Calculated properties

| Crystal | Space group | Case | measured | Method | Remark | Result |
|---|---|---|---|---|---|---|
| K2HgAs (10-10) surface | P63/mmc, No. 194 | 13.5 Å thick | - | PBE | doubtful | DOS within ~0.2 eV of E_F 0.214 states/eV per atom |
| InSe (indium monoselenide) | Pnnm, No. 58 | (001) face, 10.3 Å thick | InSe (layered, R3m): electron affinity 4.45 eV (few layers) | LAK | - | electron affinity 4.5 eV |
| Nb2AlC MAX phase | - | substitutional Ge impurity at the Al site, 1 out of 8 | - | PBE | - | DOS within ~0.4 eV of E_F 0.378 states/eV per atom |
| rock-salt AlAs | Fm-3m | - | AlAs (F-43m): band gap 2.2 eV (0 K) | PBEsol | - | theoretical VBM–CBM gap 0.0 eV |
| CoNi2Cu2 (110) surface | I4/mmm, No. 139 | 3.5 Å thick | - | PET-OMat-S (machine-learned potential) | - | surface energy 2.0 J/m² |
| ZnO | - | (100) film, about 11 Å thick, with Cd for the outermost Zn | - | rev-vdW-DF2 | - | valence band maximum below the vacuum level 5.8 eV |
| rock-salt tin monotelluride | - | neutral Sn antisite on the Te site, calculated in a cell of 32 atoms | - | LDA | doubtful | total magnetic moment per cell 0.284 μ_B; largest single-site spin moment (m_max) 0.063 μ_B |
| GeSi2O6 | C2, No. 5 | substitutional Al impurity at the Si site, 1 out of 8 | - | WC | - | total magnetic moment per cell 1 μ_B; largest single-site spin moment (m_max) 0.118 μ_B |
| Ga5As4Sb | Imm2, No. 44 | - | - | PBEsol | - | V/N 24 Å3/atom |
| Hf2TiC3 | P-3m1, No. 164 | neutral C-site vacancy (next to 6 Hf), 24-atom supercell, referenced to the pure elements | - | r²SCAN | - | E_f 1.8 eV |
| Al3N2P | Imm2 | - | - | PBE | - | heat of formation -1.0 eV atom⁻¹ |
| WMoAl10 | P312, No. 149 | substitutional Ga impurity at the Al site (site 5 of 5), 1 out of 30 | - | SevenNet-0 (machine-learned potential) | - | energy of substitution 0.2 eV |